Ce₂TeH₄ (space group No. 166); HSE06 (remark: doubtful); calculated energy gap: 2.44 eV
KAlTe₂ (space group No. 140); PBEsol; lowest zone-center optical phonon frequency (negative if imaginary): 60.30 1/cm; average lattice thermal conductivity at 300 K: 1.960 W/m·K; lattice thermal conductivity perpendicular to the c axis at 300 K: 0.972 W/m·K; lattice thermal conductivity in the c direction at 300 K: 3.937 W/m·K; isotropic average of the lattice thermal conductivity tensor at 300 K in the absence of isotopic disorder: 1.984 W/m·K
ordered CaMg₁.₅Zn₀.₅ (space group No. 166); PET-OMAD-S (machine-learned potential); lowest zone-center optical phonon frequency (negative if imaginary): 68.99 1/cm
Ca₂Pd₃Ge (space group No. 166); PBEsol; cell volume per atom: 18.2 Å³ per atom
Lu2C3N6 (space group R-3c), -0.8% uniaxial strain along [1-100]; r2SCAN (remark: without LO-TO splitting); highest Γ-point phonon frequency: 2277 1/cm; vs measured: unstrained Lu2C3N6 (R-3c): highest zone-centre phonon = 2080 cm⁻¹ (infrared)
YNiB₂ (space group No. 38), +0.75% uniaxial strain along [100]; HSE06 (remark: without LO-TO splitting); highest Γ-point phonon frequency: 1035 1/cm
CdZn₂S₂Se (space group No. 156); r2SCAN+D3(BJ) (remark: doubtful: it includes the strain energy of another functional's geometry); heat of formation: -0.88 eV atom⁻¹
cubic VFeSb; MS-B86bl; cell volume per atom: 15.8 Å³ per atom